Formula; Symmetry; System; measured; Theory; Volume [Å³ per atom]
LaPdCu2; R3m, #160; -; -; r2SCAN+D3(BJ)-ATM; 19
Ag2Sn3; P-3m1; -; -; HSE06 hybrid DFT; 25
GePb5C2; P3m1, #156; -; -; HSE06 hybrid DFT; 26
wurtzite CdS; P63mc, #186; -; volume = 25.12 Å³/atom (diffraction); r2SCAN meta-GGA; 25
SrIr2P2; P3221, #154; -; -; PBEsol+U; 18
SrPtZn2Si; I4mm; -; -; PET-OMAD-S (machine-learned potential); 19
η-Mn3N2; -; (001)-plane biaxial strain: +1.5%; -; r2SCAN meta-GGA; 11
Zr2N2Se; P63/mmc; -0.5% biaxial strain in the (0001) plane; -; AM05; 15